DFT results

When a nanosheet of Hf₂ZrS₂Se₄ (εyy = +2.25%, other strain components zero, y in-plane and ⊥ shortest lattice vector) is calculated with GGA-PBEsol (remark: without LO-TO splitting), the highest Γ-point phonon frequency is 295 cm⁻¹.
We ran PET-OMAD-S+D3(BJ) (machine-learned potential) on MgSbSe₃ (R-3, #148) (remark: without LO-TO splitting) and found that its highest Γ-point phonon frequency is 269 cm⁻¹.
When ordered W₀.₅Mo₀.₅Te₂ (P-6m2, #187) is calculated with rev-vdW-DF2 (remark: without LO-TO splitting), the highest Γ-point phonon frequency is 283 cm⁻¹.
When beta-molybdenum digermanide is calculated with GGA-PBEsol (remark: without LO-TO splitting), the highest Γ-point phonon frequency is 277 cm⁻¹.
We ran PET-MAD-S 1.6 (machine-learned potential) on ordered HgS₀.₂₅Se₀.₃₇₅Te₀.₃₇₅ (Pm, #6) (remark: without LO-TO splitting) and found that its highest Γ-point phonon frequency is 235 cm⁻¹.
When CaMnF₄ (I4/mcm, #140) (-2.4% (001) biaxial strain) is calculated with SevenNet-l3i5 (machine-learned potential) (remark: without LO-TO splitting), the highest Γ-point phonon frequency is 406 cm⁻¹.
When rocksalt silver fluoride is calculated with PET-MAD-S 1.6 (machine-learned potential) (remark: without LO-TO splitting), the highest Γ-point phonon frequency is 202 cm⁻¹. Measurements on it find a zone-centre TO phonon of 176 cm⁻¹ (low temperature).
We ran GGA-PBEsol on Au₂S (gold(I) sulfide) (Pn-3m, #224) (at 3 GPa) (remark: without LO-TO splitting) and found that its highest Γ-point phonon frequency is 430 cm⁻¹.
We ran PET-MAD-S 1.6 (machine-learned potential) on ZrTa₂ (I4/mmm, #139) (remark: without LO-TO splitting) and found that its highest Γ-point phonon frequency is 143 cm⁻¹.
When SiO₂ (silica) (Imma, #74) (+1.6% biaxial strain parallel to (100), zero out-of-plane strain) is calculated with non-SCC DFTB (tight binding) (remark: without LO-TO splitting), the highest Γ-point phonon frequency is 1195 cm⁻¹. In the lab, unstrained SiO2 (P42/mnm) shows a highest zone-centre phonon of 966.2 cm⁻¹ (Raman).
We ran PET-OMat-S (machine-learned potential) on Ba₂FeSnO₆ (Fm-3m, #225) (remark: without LO-TO splitting) and found that its highest Γ-point phonon frequency is 606 cm⁻¹.
When MgSiAs2 (R-3m) (+3% biaxial strain in the (0001) plane, other dimensions held) is calculated with GGA-PBE (remark: without LO-TO splitting), the highest Γ-point phonon frequency is 260 cm⁻¹.